We ran DFT (PBEsol) on In<sub>3</sub>TiSn<sub>2</sub>O<sub>6</sub> (space group C2/m) and found that its net magnetization is 0.07 μB/atom.
We ran HSE06 hybrid DFT on TaTcIrAl (space group F-43m) and found that its electronic DOS in a window of about ±0.4 eV centered on the Fermi energy is 0.014 states/eV per atom.
When a neutral Al vacancy (next to 1 Al and 2 Ge) in La2Al2Ge (space group Cmcm) (30-atom cell, from the pure elements) is calculated with DFT-LDA (remark: doubtful: it includes the strain energy of another functional's geometry), the E<sub>f</sub> is 1.97 eV.
When the SrPdIn<sub>4</sub> (100) surface (space group P2<sub>1</sub>/m) (4.4 Å film) is calculated with DFT (PBEsol), the surface formation energy is 0.85 J/m².
We ran DFT-LDA on neutral v<sub>Rb</sub> in Rb<sub>2</sub>CdPb (space group Cmcm) (32-atom cell, from the pure elements) (remark: doubtful: it includes the strain energy of another functional's geometry) and found that its E<sub>f</sub> is 1.25 eV.
When RuAs<sub>3</sub> (space group P-1) is calculated with r2SCAN meta-GGA, the a is 6.222 angstrom, the cell length b is 6.330 angstrom, the unit cell dimension c is 8.641 angstrom, the mass density is 7.385 g/cm³, the average nearest-neighbor distance is 2.419 angstrom and the minimum atomic pair distance r<sub>min</sub> is 2.401 angstrom.
We ran HSE06+D3 on a two-dimensional crystal of Sc<sub>2</sub>O<sub>2</sub>ClBr (space group Pmm2) (2 layers) and found that its calculated E<sub>g</sub> is 4.80 eV.
We ran vdW-DF-cx on W<sub>Ge</sub> in ilmenite-type magnesium metagermanate (1 in 8) and found that its calculated largest E<sub>g</sub> near the Fermi energy is 3.341 eV and its calculated HOMO-LUMO gap is 0.000 eV. As measured, undoped MgGeO3 (Pbca) has an optical gap of 5.68 eV (polycrystal, 295 K, diffuse reflectance).
When the (010) surface of La2GaAl5 (space group Amm2) (13.2 Å film) is calculated with rev-vdW-DF2, the calculated E<sub>g</sub> is 0.00 eV.
We ran HSE12s on a two-dimensional crystal of YFBr<sub>2</sub> and found that its electron affinity (EA) is 3.30 eV.
When the (010) surface of Pu (space group Fddd) (12.4 Å film) is calculated with r2SCAN meta-GGA, the work function φ is 3.21 eV.
When the monoclinic manganese metagermanate (001) surface (7.7 Å film) is calculated with HSE06 hybrid DFT (remark: not the ground state), the surface formation energy is 1.18 J/m².
We ran DFT (PBEsol) on a (100) surface slab of Ta<sub>3</sub>V<sub>2</sub>C<sub>5</sub> (about 9 Å thick ({211} on the underlying cubic axes)) and found that its work function φ is 4.23 eV.
When the In<sub>3</sub>Ga<sub>2</sub>Te<sub>5</sub> (100) surface (space group C2/m) (10.9 Å film) is calculated with HSE06 hybrid DFT (remark: doubtful), the electronic DOS in a window of about ±0.2 eV centered on the Fermi energy is 0.176 states/eV per atom.
When neutral v<sub>Se</sub> (site 2 of 2) in Zn<sub>2</sub>SeTe (space group Pmm2) (24-atom cell, from the pure elements) is calculated with r2SCAN meta-GGA, the E<sub>f</sub> is 3.74 eV.
We ran HSE06 hybrid DFT on LaAuS<sub>2</sub> (space group C2/m) and found that its calculated largest E<sub>g</sub> near the Fermi energy is 2.524 eV and its calculated HOMO-LUMO gap is 2.524 eV.